Task: estimate the r2SCAN on r2SCAN+rVV10 geometries result for a free-standing ZrO2 slab (parent phase: polar orthorhombic Pca21, orientation: (001), cation layers: 4) (polar axis c, with 2 H2O taken up on each face per 27 Å² cell, faces named by its polarization as cut) (remark: not checked against measurements; the film left that phase as it relaxed, and what it became depends on the search; sensitive to the arrangement of H).
Answer: vacuum level offset ΔE_vac (positive polar face minus negative polar face) -0.02 eV

Task: estimate the rev-vdW-DF2 result for r-Al2Ti.
Answer: average volume per atom 15.8 Å³/atom
Experimentally, Al2Ti (Cmmm) has a volume of 16.09 Å³/atom (diffraction).

Task: estimate the transition-state theory on optB88-vdW//r2SCAN+rVV10 result for the reaction MoCl5 → MoCl4* + Cl* at a full inhibitor layer of bis(dimethylamino)dimethylsilane (bound by SiMe2(NMe2)2 → SiC6H17N2* + ½ H2; 1.2 per nm²), less one molecule per cell, on Pt (111), bare (1.67 nm² cell, gas at 10 Pa) (remark: not checked against measurements; its electronic state is in doubt; the product can fall back, so it assumes a further step that takes 1 s; with estimated vibrations).
Answer: log10 of the net rate per site in s⁻¹ at 250 °C, ignoring competing reactions -0.2, log10 of the net rate per site in s⁻¹ at 400 °C, ignoring competing reactions 0.0 and log10 of the net rate per site in s⁻¹ at 550 °C, ignoring competing reactions 0.1

Q: What does harmonic transition-state theory on r2SCAN+rVV10//rev-vdW-DF2 give for the reaction Al(acac)(CH3)* → Al(acac)* + CH3* on Mo(111) (acac: acetylacetonate) (remark: the same calculation in rev-vdW-DF2 missed its lab check on barriers)?
A: The log10 k_fwd (s⁻¹) at 200 °C is 6.0, the log10 k_fwd (s⁻¹) at 300 °C is 7.2, the log10 k_fwd (s⁻¹) at 400 °C is 8.1 and the log10(k_rev/s⁻¹) at 300 °C, per site at unit coverages is 8.1.